DFT results

formula; symmetry; system; expt.; theory; remark; result
tetragonal BaAgAl3; I4mm, No. 107; -; -; DFT-PBEsol; -; "lattice constant a 4.459 Å; lattice constant c 11.44 Å; density 4.761 g/cm³; mean distance to the nearest neighbour 2.812 Å"
cubic GeC2N4; Pn-3m, No. 224; -; -; DFT-r2SCAN; -; "lattice constant a 6.857 Å; density 1.573 g/cm³; mean distance to the nearest neighbour 1.283 Å"
tetragonal BeMg4Te5; I-4, No. 82; -; -; DFT-r2SCAN; -; "shear modulus (Hill average) 17.09 GPa; Young's modulus (Hill average) 45.08 GPa; elastic constant C11 60.09 GPa; elastic constant C12 29.66 GPa; elastic constant C13 34.33 GPa"
orthorhombic MgF2; Cmce, No. 64; -; MgF2 (P42/mnm): band gap = 12.0 eV; GW (G0W0 from HSE06); -; calculated band gap 12.09 eV
hexagonal NbIr3; P6_3/mmc, No. 194; -; -; PET-OMAD-S (machine-learned potential); -; bulk modulus 321 GPa
trigonal Ga2AlAs2P; P3m1, No. 156; -; -; GAM; -; formation energy -0.15 eV per atom
tetragonal TaCoGe2; P4/nmm, No. 129; -; -; DFT-PBEsol; -; "density of states within about 0.2 eV of the Fermi level 0.512 states/eV per atom; shear modulus (Hill average) 101.7 GPa; Young's modulus (Hill average) 257.3 GPa; elastic constant C11 288.5 GPa; elastic constant C12 140.6 GPa; elastic constant C13 128.9 GPa"
tetragonal Ge2Si; I4/mmm, No. 139; starting from the MoSi2-type structure; -; DFT-r2SCAN; -; volume 18.9 Å³ per atom
rhombohedral CdGa2O4; R3m, No. 160; -; CdGa2O4 (Fd-3m): band gap = 3.5 eV (powder, diffuse reflectance); DFT-HSE06; -; calculated band gap 2.55 eV
trigonal W2Mo2CrN5; P3m1, No. 156; +1.5% [0001] uniaxial strain; -; DFT-r2SCAN; -; volume 9.9 Å³ per atom
Ni2SiO4; Fd-3m; -; -; DFT-PBEsol; -; net magnetic moment 0.57 μB per atom
rhombohedral BaLi4Sb2; R-3m, No. 166; -; -; HSE03; -; calculated band gap 0.88 eV
cubic Cu3BiTe4; P-43m, No. 215; -; -; MACE-MPA-0 (machine-learned potential); -; "shear modulus (Hill average) 8.20 GPa; Young's modulus (Hill average) 23.09 GPa; elastic constant C11 50.40 GPa; elastic constant C12 37.14 GPa; elastic constant C44 9.45 GPa; Poisson's ratio (Hill average) 0.407"
tetragonal Y4RuNi3; I4/mmm, No. 139; under biaxial strain of +0.75% in the (001) plane; -; SevenNet-0 (machine-learned potential); -; volume 19.8 Å³ per atom
monoclinic In3PAsSb; Pm, No. 6; -2.4% [100] uniaxial strain; -; DFT-r2SCAN; -; "median energy of the optical transitions 3.579 eV; energy relative to the unstrained cell 3.796 meV/atom; uniaxial stress, positive in tension -1.649 GPa"
rhombohedral MgCd2Sn2Se5; R-3m, No. 166; R-3m ordered phase, 40% dissimilar pairs; -; DFT-r2SCAN; -; "density 6.037 g/cm³; mean distance to the nearest neighbour 2.876 Å"
orthorhombic Mg2AgAlS4; Ama2, No. 40; -; -; DFT (LDA); -; mean electron effective mass 0.22 electron masses
tetragonal Cr3Pt4; I4/mmm, No. 139; -; -; LAK; -; density of states within about 0.2 eV of the Fermi level 1.028 states/eV per atom
hexagonal Ti2ZnN; P6_3/mmc, No. 194; under biaxial strain of +2% in the (0001) plane; -; CHGNet 0.3.0 (machine-learned potential); -; "energy relative to the unstrained cell 5.867 meV/atom; mean in-plane stress, positive in tension 3.380 GPa"
orthorhombic Cd2ZnSSe2; Cmc2_1, No. 36; -; -; HLE16; -; calculated band gap 2.30 eV
orthorhombic CsInTe2; Ama2, No. 40; -; -; DFT-PBEsol; without LO-TO splitting; highest zone-center phonon frequency 196 cm⁻¹
monoclinic Ti3B2O; C2/c, No. 15; -; -; DFT-PBEsol; -; formation energy -1.31 eV per atom
monoclinic K4ThSe4; C2/m, No. 12; -; -; DFT-HSE06; -; volume 37.4 Å³ per atom
tetragonal TaFeNi2; P4/mmm, No. 123; -; -; RPA@PBEsol; doubtful: it includes the strain energy of another functional's geometry; formation energy -0.18 eV per atom